## Sc2S3 (space group R-3c), +1.6% biaxial strain in the (11-20) plane
MACE-MPA-0 (machine-learned potential) results
elastic strain energy: 4.103 meV per atom
mean in-plane normal stress in the tension-positive convention: 1.911 GPa

## rhombohedral Cd$_3$Hg$_2$Se$_5$ (space group R3m, No. 160), (10-10)-plane biaxial strain: -1%
Stillinger-Weber (force field) results
elastic strain energy: 1.718 meV per atom
mean in-plane normal stress in the tension-positive convention: -0.994 GPa

## Ag2ScGaSSe3 (space group P1)
PBE0 results
calculated electronic band gap: 3.17 eV

## tetragonal ScRhPd$_2$ (space group P4/mmm, No. 123)
MS-B86bl results
heat of formation: -0.72 eV atom⁻¹

## rhombohedral Ta$_2$PtGa$_3$ (space group R-3m, No. 166), at the lattice parameters of Ta$_2$PtCu$_3$
PBEsol results
remark: without LO-TO splitting
maximum zone-center phonon frequency (no LO-TO splitting): 410 1/cm

## tetragonal AgCu$_2$Cl$_4$ (space group I-4, No. 82)
PET-OMat-S (machine-learned potential) results
mean atomic volume: 24.8 Å³/atom

## cubic cesium tantalate (space group Pm-3m, No. 221)
PBEsol results
mean atomic volume: 13.8 Å³/atom

## tetragonal Ba$_3$Ti$_2$S$_7$ (space group I4/mmm, No. 139), at a pressure of 1 GPa
HSE06 results
remark: doubtful
calculated smallest direct gap: 0.763 eV

## orthorhombic La$_4$CuIn$_3$ (space group Pmm2, No. 25), ε_[010] = -1%, uniaxial
PET-OMat-S (machine-learned potential) results
mean atomic volume: 31.0 Å³/atom

## tetragonal MgHg$_3$S$_4$ (space group I-42m, No. 121)
r2SCAN results
orientationally averaged effective hole mass (harmonic average): 0.266 m0

## orthorhombic Sc$_2$InGaN$_4$ (space group Cmmm, No. 65), biaxially strained by +3.6% in the (100) plane, cell otherwise fixed
PBEsol results
elastic strain energy: 39.20 meV per atom
mean in-plane normal stress in the tension-positive convention: 14.84 GPa

## rhombohedral Ga$_4$AlP$_3$As$_2$ (space group R3m, No. 160), biaxially strained by +3% in the (10-10) plane, cell otherwise fixed
HSE06 results
calculated smallest direct gap: 1.619 eV

## tetragonal AlPt$_5$P (space group P4/mmm, No. 123)
r2SCAN results
calculated density: 16.40 g/cc
average nearest-neighbor distance: 2.532 Å
unit-cell parameter a: 3.915 Å
c-axis length: 6.828 Å
average Al-site bond length (12 nearest neighbors): 2.770 Å
observed: a = 3.898, c = 6.806 Å (tetragonal 1-5-1 layered structure, 300 K, synchrotron powder XRD)

## MgY2SiN4 (space group I-42m)
r2SCAN results
remark: without LO-TO splitting
maximum zone-center phonon frequency (no LO-TO splitting): 748 1/cm

## rhombohedral InSi$_2$ (space group R-3m, No. 166)
PBEsol results
C13: 21.74 GPa
C33: 112.6 GPa
C44: 13.58 GPa
ħω_p (directional average): 7.206 eV
ω$_p$ (basal plane): 5.911 eV
intraband plasma frequency ω$_p$ (E ∥ c): 9.267 eV

## trigonal ZrPt$_3$S$_8$ (space group P-3m1, No. 164)
PET-OMat-S+D3(BJ) (machine-learned potential) results
shear modulus (VRH average): 24.70 GPa
VRH Young's modulus: 62.84 GPa
C11: 139.1 GPa
C12: 48.62 GPa
C13: 29.13 GPa
C33: 33.91 GPa

## tetragonal potassium azide, ε_[100] = -1%, uniaxial
r2SCAN results
remark: without LO-TO splitting
maximum zone-center phonon frequency (no LO-TO splitting): 2110 1/cm
observed: unstrained KN3 (I4/mcm): highest zone-centre phonon = 2002 cm⁻¹ (infrared)

## Cs2LiSb (space group F-43m)
MACE-MPA-0 (machine-learned potential) results
heat of formation: -0.25 eV atom⁻¹

## InRuIrSn (space group Imm2)
r²SCAN+SOC results
calculated electronic band gap: 0.00 eV

## monoclinic bismuth selenoiodide (space group C2/m, No. 12)
HSE06+D3(BJ) results
effective mass of electrons: 0.21 m0

## orthorhombic Li$_2$MgCl$_4$ (space group Cmmm, No. 65)
WC results
polycrystalline shear wave velocity: 2.827 km/s
elastic-constant Debye temperature T$_D$: 346.2 K

## monoclinic silver carbonate, shear strain of +1.5% between the [001] and [010] directions
PBEsol results
remark: without LO-TO splitting
maximum zone-center phonon frequency (no LO-TO splitting): 1497 1/cm

## monoclinic bismuth niobate (space group Cm, No. 8)
r2SCAN results
heat of formation: -2.22 eV atom⁻¹

## ZnSnO3 (space group Amm2)
PBE0+SOC results
calculated electronic band gap: 2.94 eV
observed: ZnSnO3 (R-3): band gap = 3.7 eV (powder, optical absorption)